Calculated properties

Calculations on TiZr2N3 (space group C2/m, no. 12) with PET-OMat-S (machine-learned potential) yield an energy relative to the C2/m order with 44% unlike pairs of -5.040 meV/atom.
In the lab, unstrained SnO2 (P42/mnm) shows an electronic permittivity of 4.05 (average over crystal directions). In the lab, unstrained SnO2 (cassiterite, P42/mnm) shows a size of the birefringence of 0.096 (at 589 nm, mean value, natural mineral). In the lab, unstrained SnO2 (rutile, P42/mnm) shows a refractive index of 2.006. With PBE, we obtain for SnO2 (space group P6222, no. 180) (on the lattice of TiO2) a lowest optical phonon at the zone centre (negative if imaginary) of -155.0 cm⁻¹, a mean electronic relative permittivity of 3.136, a long-wavelength refractive index (mean over directions) of 1.771 and a birefringence (extraordinary less ordinary index) of 0.025.
Calculations on TiZr3O8 (space group C222, no. 21) (-0.75% biaxial strain in the (100) plane) with rigid-ion Morse (force field) yield a volume of 13.5 Å³ per atom.
With PBEsol, we obtain for GeSi3 (space group P2/m, no. 10) (on the lattice of SnSi3) a hole mass (harmonic mean over directions) of 0.145 m_e.
Calculations on calcite-type SrCO3 (-1.5% uniaxial strain along [1-100]) with PBEsol yield a mean electron effective mass of 0.73 electron masses.
With PBEsol, we obtain for RuSnSr2O6 (space group I4/m, no. 87) a density of states within about 0.2 eV of the Fermi level of 0.490 states/eV per atom and a spin polarisation near the Fermi level of -99.74 %.
With PBE, we obtain for ZrW3Si8 (space group Amm2) a volume of 14.9 Å³ per atom.
With PBE, we obtain for Ga4Mn4Nd3 (space group I-43m, no. 217) a formation energy of -0.26 eV per atom.